First-principles data

- L10 NiPt (space group P4/mmm): DFT-PBEsol spin polarisation near the Fermi level -36.89 %, modulus of rigidity (Hill average) 106.4 GPa, VRH Young's modulus 279.7 GPa, maximum local spin moment 0.729 Bohr magnetons; vs observed: Ni0.5Pt0.5 (alloy, Fm-3m): ordered moment 0.28 μB (for Ni, magnetic diffuse neutron scattering)
- Fe5ZnO8 (space group F-43m, #216), neutral Fe-site vacancy (4-fold site), periodic cell with 28 atoms: DFT-PBEsol spin polarisation near the Fermi level -58.95 %, net μ_spin per cell 13 Bohr magnetons, maximum local spin moment 3.386 Bohr magnetons
- BaYCu2O5 (space group P4/mmm, #123), Co-for-Cu substitution, 1-in-8 replacement: SCAN spin polarisation near the Fermi level -56.59 %, maximum local spin moment 2.279 Bohr magnetons
- RuVF6Cl2 (space group Fm-3m, #225), Fe-for-Ru substitution, 1-in-4 replacement: DFT-PBE (remark: doubtful) spin polarisation near the Fermi level -16.15 %, maximum local spin moment 3.795 Bohr magnetons
- FeCo2, (0001)-oriented film, around 12 Å thick, {111} surface in the parent cubic setting, substitutional Ir on the outermost Co sites: DFT-PBEsol (remark: doubtful) spin polarisation near the Fermi level 3.74 %
- SmPd2Ga2 (100) (space group I4/mmm, #139), 4.1 Å thick: DFT (LDA) spin polarisation near the Fermi level 80.88 %, maximum local spin moment 5.552 Bohr magnetons
- HfCo2 (space group Fd-3m), neutral Co-on-Hf antisite, 24-atom cell: DFT-PBEsol spin polarisation near the Fermi level -31.34 %, maximum local spin moment 0.973 Bohr magnetons
- L12 Pt3Fe (space group Pm-3m), (111) surface, 8.9 Å film: DFT-r2SCAN (remark: not the ground state) spin polarisation near the Fermi level -8.87 %, maximum local spin moment 3.492 Bohr magnetons